Calculated properties

Compound & Symmetry & System & measured & Theory & Remark & Highest zone-center phonon [cm-1] \\
\hline
RbAuSe & Cmcm & +0.8% biaxial strain in the (100) plane & - & DFT-PBEsol & without LO-TO splitting & 234 \\
CdHgZn2Se4 & P3m1 & - & - & DFT-PBEsol & without LO-TO splitting & 224 \\
hexagonal Na$_{3}$Bi & P6$_{3}$/mmc & - & - & PW91 & without LO-TO splitting & 182 \\
BaAl2TiO6 & P4/mmm & - & - & rigid-ion Morse (force field) & without LO-TO splitting & 856 \\
Ge$_{2}$Ga$_{2}$S$_{5}$ & P$\bar{3}$m1 & - & - & DFT (LDA) & without LO-TO splitting & 322 \\
LiGaO$_{2}$ & P4/mmm & - & - & SevenNet-l3i5+D3(BJ) (machine-learned potential) & without LO-TO splitting & 640 \\
CaLu2FeO6 & R-3 & - & - & MACE-MPA-0 (machine-learned potential) & without LO-TO splitting & 530 \\
HfSi5N8 & I-4 & - & - & PET-MAD-S 1.6 (machine-learned potential) & without LO-TO splitting & 984 \\
W2MoSi6 & C222 & - & - & DFT-PBEsol & without LO-TO splitting & 423 \\
LuN & Fm-3m & - & LuN (Fm-3m): highest zone-centre phonon 273 cm⁻¹ (film, far-infrared FTIR) & PBE+D3(BJ) & without LO-TO splitting & 247 \\
Ta2Mo2O11 & R-3m & at 2 GPa & - & MACE-MPA-0+D3(BJ) (machine-learned potential) & without LO-TO splitting & 1027 \\
RhPt2 & P-3m1 & +2.25% biaxial strain in the (0001) plane & - & DFT-PBE & without LO-TO splitting & 197 \\
Hg3S2Te & I-4m2 & - & - & DFT-PBE & without LO-TO splitting & 229 \\
beta-InSe & - & - & highest zone-centre phonon 226.7 cm⁻¹ (single crystal, Raman) & DFT (LDA) & without LO-TO splitting & 229 \\
Mo7CrN8 & P3m1 & - & - & SevenNet-l3i5 (machine-learned potential) & without LO-TO splitting & 603 \\
K$_{2}$SiBrI$_{5}$ & I4mm & - & - & DFT-PBEsol & without LO-TO splitting & 323 \\
MgZn$_{2}$O$_{3}$ & Imm2 & - & - & DFT (LDA) & without LO-TO splitting & 562 \\
CrNbO$_{4}$ & Cmmm & - & - & MACE-MPA-0 (machine-learned potential) & without LO-TO splitting & 779 \\
HfZrO$_{4}$ & P2$_{1}$/m & - & - & DFT-PBEsol & without LO-TO splitting & 948 \\
fluorite-type NiSi$_{2}$ & - & P = 16 GPa & - & PET-MAD-S 1.6 (machine-learned potential) & without LO-TO splitting & 387 \\
wurtzite AlN & P6$_{3}$mc & - & AlN (F-43m): highest zone-centre phonon 646 cm⁻¹ (film, infrared spectroscopic ellipsometry) & SevenNet-0 (machine-learned potential) & without LO-TO splitting & 672 \\
TaWN$_{2}$ & Pmm2 & - & - & DFT-r2SCAN & without LO-TO splitting & 604 \\
InAl$_{2}$P$_{3}$ & P3m1 & +2% [1$\bar{1}$00] uniaxial strain, lateral dimensions fixed & - & DFT-PBE & without LO-TO splitting & 421 \\
SnGeO4 & - & sheet, +0.8% uniaxial strain along a shortest lattice vector & - & rigid-ion Morse (force field) & without LO-TO splitting & 791 \\
Sc$_{3}$AlN$_{4}$ & Cmmm & - & - & DFT-PBE & without LO-TO splitting & 679 \\
Li$_{2}$TaNbO$_{6}$ & R$\bar{3}$ & - & - & MACE-MPA-0 (machine-learned potential) & without LO-TO splitting & 883 \\
HgMgS2 & P3m1 & - & - & SevenNet-l3i5+D3(BJ) (machine-learned potential) & without LO-TO splitting & 323 \\
Si2GeSn & P3m1 & -1.5% biaxial strain in the (0001) plane & - & GFN1-xTB (tight binding) & without LO-TO splitting & 377 \\
MoReS$_{4}$ & - & nanosheet & - & PET-OMAD-S (machine-learned potential) & without LO-TO splitting & 404 \\
TaP & I41md & -0.8% uniaxial strain along [100] & unstrained TaP (I41md): highest zone-centre phonon 411 cm⁻¹ (single crystal, Raman at room temperature) & DFT-r2SCAN & without LO-TO splitting & 411 \\
MoIrSi & F$\bar{4}$3m & - & - & DFT-r2SCAN & without LO-TO splitting & 291 \\
PbSc2Te4 & - & sheet & - & DFT-PBEsol & without LO-TO splitting & 237 \\